Calculated properties

According to DFT-PBEsol, WMo2 [Fmmm, orthorhombic] has a lattice parameter a of 3.139 angstrom, a unit-cell edge length b of 4.439 angstrom, a lattice parameter c of 13.34 angstrom, a crystal density of 13.43 g cm⁻³, an average nearest-neighbor distance ⟨d_NN⟩ of 2.715 angstrom and a shortest nearest-neighbor distance of 2.714 angstrom.
At the DFT-PBE level, the O_N defect (4-fold site) in NaGe2N3 [Cmc21, orthorhombic] (1 in 18) shows a lattice parameter a of 10.01 angstrom, a unit-cell edge length b of 5.881 angstrom, a lattice parameter c of 5.227 angstrom, an average distance from the impurity site to the 2 nearest atoms of 1.895 angstrom and a ΔV/V (per-atom volumes) of 1.731 %.
According to PBE+D3(BJ), In2SeS [P-6m2, hexagonal] has a lattice parameter a of 3.943 angstrom and a lattice parameter c of 16.51 angstrom.
At the PBE+D3(BJ) level, WMo2S3Se3 [Cm, monoclinic] shows a lattice parameter a of 12.60 angstrom, a unit-cell edge length b of 3.222 angstrom and a lattice parameter c of 9.705 angstrom.
At the DFT (LDA) level, InAlSb2 [R3m] shows a lattice parameter a of 4.450 angstrom, a lattice parameter c of 21.79 angstrom, a crystal density of 5.136 g cm⁻³, an average nearest-neighbor distance ⟨d_NN⟩ of 2.688 angstrom and a shortest nearest-neighbor distance of 2.648 angstrom.
Measurements on Ti4O5 (I4/m) find a = 6.632, c = 4.156 Å (tetragonal, phase stable below 720 C, X-ray diffraction). According to DFT-PBE, Ti4O5 [I4/m, tetragonal] has a lattice parameter a of 6.632 angstrom, a lattice parameter c of 4.171 angstrom, a crystal density of 4.914 g cm⁻³, an average nearest-neighbor distance ⟨d_NN⟩ of 2.045 angstrom and a shortest nearest-neighbor distance of 2.012 angstrom.
Measurements on CuScO2 (P63/mmc) find a = 3.216, c = 11.408 Å (50 K, diffraction). At the DFT-PBEsol level, 2H-CuScO2 [P63/mmc] shows a lattice parameter a of 3.207 angstrom, a lattice parameter c of 11.32 angstrom, a crystal density of 4.627 g cm⁻³, an average nearest-neighbor distance ⟨d_NN⟩ of 1.890 angstrom and a shortest nearest-neighbor distance of 1.817 angstrom.
According to DFT-r2SCAN, ScInN2 [Pmn21, orthorhombic] has a lattice parameter a of 3.502 angstrom, a unit-cell edge length b of 6.940 angstrom and a lattice parameter c of 4.933 angstrom.
According to DFT-PBEsol, NaCoF4 [Cmmm, orthorhombic] has a lattice parameter a of 6.877 angstrom, a unit-cell edge length b of 7.134 angstrom and a lattice parameter c of 3.120 angstrom.
According to DFT (LDA), the Zr_Bi defect (site 2 of 2) in PbBi2SnO6 [R3, rhombohedral] (1 in 8) has a lattice parameter a of 5.888 angstrom, a lattice parameter c of 15.05 angstrom, an average distance from the impurity site to the 6 nearest atoms of 2.121 angstrom and a ΔV/V (per-atom volumes) of -0.131 %.
At the DFT-r2SCAN level, CdHgZnTe3 [Imm2] shows a lattice parameter a of 4.519 angstrom, a unit-cell edge length b of 4.528 angstrom, a lattice parameter c of 19.35 angstrom, a crystal density of 6.384 g cm⁻³, an average nearest-neighbor distance ⟨d_NN⟩ of 2.752 angstrom and a shortest nearest-neighbor distance of 2.678 angstrom.
At the DFT-r2SCAN level, SnGe7 [P3m1, trigonal] shows a lattice parameter a of 4.083 angstrom and a lattice parameter c of 13.48 angstrom.
According to r2SCAN+D3(BJ), InGaSeTe [R3m] has a lattice parameter a of 4.047 angstrom, a lattice parameter c of 25.36 angstrom, a crystal density of 5.417 g cm⁻³, an average nearest-neighbor distance ⟨d_NN⟩ of 2.632 angstrom and an average interlayer spacing of 8.454 angstrom.
At the DFT-PBEsol level, the Cd_Al defect (site 1 of 7) in InAl7N8 [P3m1, trigonal] (14.3% Cd) shows a lattice parameter a of 3.175 angstrom, a lattice parameter c of 21.25 angstrom, an average distance from the impurity site to the 4 nearest atoms of 2.182 angstrom and a ΔV/V (per-atom volumes) of 4.956 %.
According to DFT (LDA), LiAg7 [Fm-3m] has a lattice parameter a of 7.963 angstrom.
As measured, Co2MnGa (Fm-3m) has a = 5.77 Å (L21 full Heusler, 300 K, powder XRD). At the DFT-PBE level, Heusler Co2MnGa [Fm-3m] shows a lattice parameter a of 5.730 angstrom.
At the DFT-PBE level, Cr substituting for V in C15 ZrV2 [Fd-3m] (1 in 16) shows a lattice parameter a of 7.347 angstrom, an average distance from the impurity site to the 6 nearest atoms of 2.502 angstrom and a ΔV/V (per-atom volumes) of -0.503 %.
According to DFT-r2SCAN, the Al_Zn defect in Mg2ZnO3 [P-6m2, hexagonal] (1 in 6) has a lattice parameter a of 3.478 angstrom, a lattice parameter c of 12.71 angstrom, an average distance from the impurity site to the 5 nearest atoms of 1.884 angstrom and a ΔV/V (per-atom volumes) of 0.095 %.
According to DFT-PBEsol, Hf2NO [R-3m] has a lattice parameter a of 3.204 angstrom, a lattice parameter c of 15.35 angstrom, a crystal density of 14.12 g cm⁻³, an average nearest-neighbor distance ⟨d_NN⟩ of 2.224 angstrom and a mean nearest-neighbour (NN) distance of nitrogen for a coordination number of 6 of 2.197 angstrom.
At the DFT-PBEsol level, NaLiGa2Te4 [I-4, tetragonal] shows a lattice parameter a of 6.756 angstrom, a lattice parameter c of 11.11 angstrom, a crystal density of 4.454 g cm⁻³, an average nearest-neighbor distance ⟨d_NN⟩ of 2.692 angstrom and a shortest nearest-neighbor distance of 2.612 angstrom.
At the DFT-PBE level, the C_N defect in willemite-II Si3N4 [I-43d, cubic] (6.25% C) shows a lattice parameter a of 6.534 angstrom, an average distance from the impurity site to the 3 nearest atoms of 1.834 angstrom and a ΔV/V (per-atom volumes) of 1.197 %.
According to DFT-r2SCAN, Sn2SO3 [R-3m, rhombohedral] has a lattice parameter a of 6.727 angstrom and a lattice parameter c of 15.20 angstrom.
According to DFT-PBE, the Ni_Pt defect in TiPtSi [F-43m, cubic] (1 in 8) has a lattice parameter a of 5.860 angstrom, an average distance from the impurity site to the 8 nearest atoms of 2.464 angstrom and a ΔV/V (per-atom volumes) of -1.845 %.
According to DFT-PBEsol, Pd substituting for Ni in CoNiCu4 [R-3m] (1 in 4) has a lattice parameter a of 3.856 angstrom, a lattice parameter c of 18.78 angstrom, an average distance from the impurity site to the 8 nearest atoms of 2.467 angstrom and a ΔV/V (per-atom volumes) of 2.121 %.
Experiment gives K2PdCl4 (P4/mmm) a = 7.054, c = 4.108 Å (tetragonal) and a density of 2.7 g/cm³. At the DFT-PBEsol level, K2PdCl4 [P4/mmm, tetragonal] shows a lattice parameter a of 6.985 angstrom, a lattice parameter c of 4.093 angstrom, a crystal density of 2.714 g cm⁻³, an average nearest-neighbor distance ⟨d_NN⟩ of 2.555 angstrom and a mean nearest-neighbour (NN) distance of potassium for a coordination number of 8 of 3.212 angstrom.
According to DFT-PBE, Pd4N [Pm-3m] has a lattice parameter a of 4.123 angstrom, a crystal density of 10.42 g cm⁻³, an average nearest-neighbor distance ⟨d_NN⟩ of 2.232 angstrom and a mean nearest-neighbour (NN) distance of palladium for a coordination number of 2 of 2.275 angstrom.
According to DFT (LDA), In2GaAlAs4 [Cm] has a lattice parameter a of 7.142 angstrom, a unit-cell edge length b of 4.127 angstrom, a lattice parameter c of 13.71 angstrom, a crystal density of 5.226 g cm⁻³, an average nearest-neighbor distance ⟨d_NN⟩ of 2.494 angstrom and a mean nearest-neighbour (NN) distance of arsenic for a coordination number of 4 of 2.529 angstrom.
At the DFT (LDA) level, BaTaNb2O6 [Amm2] shows a lattice parameter a of 2.928 angstrom, a unit-cell edge length b of 11.77 angstrom and a lattice parameter c of 7.298 angstrom.
According to DFT-PBEsol, the Ga_Si defect (next to 3 Mo, 5 Si and 2 W) in W2MoSi6 [C222, orthorhombic] (1 in 24) has a lattice parameter a of 4.599 angstrom, a unit-cell edge length b of 7.972 angstrom, a lattice parameter c of 6.577 angstrom, an average distance from the impurity site to the 10 nearest atoms of 2.641 angstrom and a ΔV/V (per-atom volumes) of 0.502 %.
According to DFT-PBE, the Ge_In defect (4-fold site) in In2CS [R3m, rhombohedral] (1 in 14) has a lattice parameter a of 3.843 angstrom, a lattice parameter c of 19.96 angstrom, a mean shortest interatomic distance from the doping site of 1.947 angstrom and a ΔV/V (per-atom volumes) of -0.606 %.
At the DFT-PBE level, Sb substituting for Mg in geikielite (MgTiO3) [R-3] (1 in 8) shows a lattice parameter a of 5.147 angstrom, a lattice parameter c of 14.16 angstrom, an average distance from the impurity site to the 6 nearest atoms of 2.247 angstrom and a ΔV/V (per-atom volumes) of 2.919 %.
According to DFT-PBE, the I_S defect (next to 3 Cu and 1 Ga) in CuGaS2 [Cm, monoclinic] (under -1% of biaxial strain in the (10-10) plane, 1 in 16) has a lattice parameter a of 6.851 angstrom, a unit-cell edge length b of 3.762 angstrom, a lattice parameter c of 6.166 angstrom, an average distance from the impurity site to the 4 nearest atoms of 2.741 angstrom and a ΔV/V (per-atom volumes) of 3.087 %.